Q: What does GW (G₀W₀@r²SCAN) give for C$_{8}$H$_{9}$NOS [P-1]?
A: The calculated VBM–CBM gap is 5.99 eV.

Q: What does HSEsol+SOC give for ordered Hf$_{1.5}$Ti$_{0.5}$CrSi$_{2}$ [Amm2] (under uniaxial strain of +2% in the [100] direction)?
A: The calculated VBM–CBM gap is 0.00 eV.

Task: estimate the PET-OMat-S (machine-learned potential) result for Zn3InAlTe6 [R3].
Answer: lowest ω$_{opt}$(Γ) (< 0 if imaginary) 37.69 1/cm

Q: What does DFT-r2SCAN give for rhombohedral LaGaO3 [R-3c] (at 1.5 GPa)?
A: The atomic volume is 11.7 Å³/atom.
When LaGaO3 (R-3c) at ambient pressure is measured, the volume is 11.91 Å³/atom (diffraction).

Q: What does DFT-r2SCAN give for the zinc scandium tin nitride ZnSc$_{2}$SnN$_{4}$ [Pm]?
A: The ρ$_{calc}$ is 4.886 g/cm³, the mean NN distance is 2.056 Å, the lattice parameter a is 5.344 Å, the unit cell dimension b is 3.475 Å, the unit-cell edge length c is 6.040 Å and the lattice angle β of the conventional cell is 90.07 °.

Task: estimate the DFT-r2SCAN result for the tin cadmium selenide SnCd$_{3}$Se$_{4}$ [I4/mmm] (under biaxial strain of -3% in the (001) plane, other dimensions fixed).
Answer: mean NN distance 2.805 Å, shortest Cd–X distance (X in the first shell) 2.804 Å and longest Cd–neighbour distance in the first coordination sphere 2.869 Å

Task: estimate the DFT-r2SCAN result for ScCo intermetallic [Cmcm] (in the unit cell of YCo).
Answer: calculated VBM–CBM gap 0.00 eV
When unstrained ScCo (CsCl type, Pm-3m) is measured, the band gap is 0 eV (a metal, no gap).

Q: What does DFT-HSE06 give for ordered SrMg$_{0.25}$Zn$_{0.75}$Ge [C2/m] (remark: doubtful: it includes the strain energy of another functional's geometry)?
A: The energy relative to the ordered Imm2 structure is -0.001 meV per atom.

Task: estimate the DFT-PBEsol result for Zr4HfSiN2 [P-6m2].
Answer: lowest ω$_{opt}$(Γ) (< 0 if imaginary) 43.44 1/cm

Q: What does DFT-r2SCAN give for a two-dimensional (2D) nanosheet of ordered In$_{0.75}$Ga$_{0.25}$Te (uniaxial ε = -0.75% along the shortest lattice translation) (remark: doubtful)?
A: The electron affinity (EA) is 3.94 eV.

Q: What does DFT-PBEsol give for Nb3RuMo4 [P4/mmm]?
A: The atomic volume is 15.9 Å³/atom.

Q: What does DFT-r2SCAN give for the vanadium chromium carbide V$_{2}$Cr$_{2}$C$_{3}$ [C2/m]?
A: The atomic volume is 9.7 Å³/atom.

Q: What does DFT-r2SCAN give for monoclinic iron orthoniobate [P2/c]?
A: The atomic volume is 10.9 Å³/atom.
When FeNbO4 (P2/c) is measured, the volume is 10.82 Å³/atom (diffraction).

Task: estimate the r²SCAN+D3(BJ) result for HfSn2SSe5 [P3m1].
Answer: electron effective mass m* 0.41 m0

Task: estimate the MACE-MPA-0 (machine-learned potential) result for Pt$_{3}$CuNi$_{4}$ intermetallic [Pmm2].
Answer: lowest ω$_{opt}$(Γ) (< 0 if imaginary) 46.50 1/cm

Q: What does HISS give for KLiMnO2 [C2/m] (spins ferromagnetic)?
A: The electron effective mass m* is 0.48 m0.

Task: estimate the TM result for the cadmium hafnium nitride CdHfN$_{2}$ [I4$_{1}$/amd] (in the unit cell of ZnHfN$_{2}$).
Answer: electron effective mass m* 0.50 m0

Q: What does rVV10 give for UNTe [P4/nmm]?
A: The lattice parameter a is 3.907 Å, the unit-cell edge length c is 8.512 Å, the ρ$_{calc}$ is 9.704 g/cm³ and the mean NN distance is 2.611 Å.
When it is measured, a = 3.917, c = 7.495 Å (diffraction) and the density is 10.24 g/cm³ (PbFCl type, measured directly, not X-ray density, direct density measurement).

Q: What does DFT-PBEsol give for La2Co2ZnCd [P-3m1] (on the lattice of La2Pd2ZnCd)?
A: The magnetic moment per atom is 0.04 μ_B/atom.

Q: What does PET-OMat-S (machine-learned potential) give for Cs4AuH3 [Fmmm] (Fmmm order)?
A: The heat of formation is -0.19 eV atom⁻¹.

Task: estimate the DFT-r2SCAN result for NbV$_{3}$CN$_{3}$ [P3m1].
Answer: atomic volume 9.6 Å³/atom

Task: estimate the optB88-vdW result for La$_{4}$Y$_{2}$C$_{3}$Se$_{3}$ [C2/m] (remark: doubtful: it includes the strain energy of another functional's geometry).
Answer: heat of formation -1.15 eV atom⁻¹

Task: estimate the MS-B86bl result for the iron gallium silicide Fe$_{2}$GaSi [P4/mmm].
Answer: DOS near E$_{F}$ (about ±0.2 eV) 0.785 states/eV per atom, average Fermi velocity 2.769 10⁵ m/s and largest local spin magnetic moment μ$_{spin}$ 0.000 μ_B

Q: What does DFT-r2SCAN give for cotunnite (lead dichloride) (+0.75% shear deformation between [010] and [100])?
A: The direction-averaged hole mass m$_{h}$ (harmonic mean) is 1.912 m0, the E$_{strain}$ is 0.108 meV per atom and the shear stress component is 0.171 GPa.

Task: estimate the DFT-r2SCAN result for the yttrium rhodium silicide YRh$_{3}$Si$_{2}$ [P6/mmm].
Answer: atomic volume 15.9 Å³/atom

Q: What does AM05 give for Ni$_{2}$AuCuSn$_{4}$ intermetallic [P-3m1]?
A: The atomic volume is 18.2 Å³/atom.

Task: estimate the DFT-HSE06 result for ordered GaP$_{0.875}$Sb$_{0.125}$ [I-42m] (under biaxial strain of +1.6% in the (001) plane, other dimensions fixed).
Answer: calculated min. direct gap 1.826 eV

Q: What does DFT-PBEsol give for Hg$_{2}$PoTe [P4/mmm] (under uniaxial strain of +2% in the [110] direction)?
A: The atomic volume is 28.5 Å³/atom.

Q: What does HSE06+D3 give for C$_{6}$H$_{10}$F$_{6}$N$_{2}$Si [P2/c] (at 2 GPa)?
A: The lattice parameter a is 5.368 Å, the unit cell dimension b is 10.86 Å, the unit-cell edge length c is 9.090 Å, the ρ$_{calc}$ is 1.940 g/cm³, the mean NN distance is 1.259 Å and the shortest C–X distance (X in the first shell) is 1.079 Å.

Task: estimate the DFT-HSE06 result for Cd3HgS2Se2 [R3m].
Answer: lattice parameter a 4.260 Å, unit-cell edge length c 41.79 Å, ρ$_{calc}$ 5.765 g/cm³, mean NN distance 2.592 Å, shortest Cd–X distance (X in the first shell) 2.552 Å and longest Cd–neighbour distance in the first coordination sphere 2.664 Å

Q: What does DD-RSH-CAM give for magnesium metagermanate [P2$_{1}$/m]?
A: The calculated min. direct gap is 7.632 eV.
In the lab, MgGeO3 (Pbca) shows an optical gap of 5.68 eV (polycrystal, 295 K, diffuse reflectance).

Q: What does DFT-r2SCAN give for Si$_{5}$Ge$_{6}$C [P3m1] (under uniaxial strain of -1.5% in the [0001] direction)?
A: The E$_{strain}$ is 2.792 meV per atom and the applied uniaxial stress (σ > 0 for tension) is -2.941 GPa.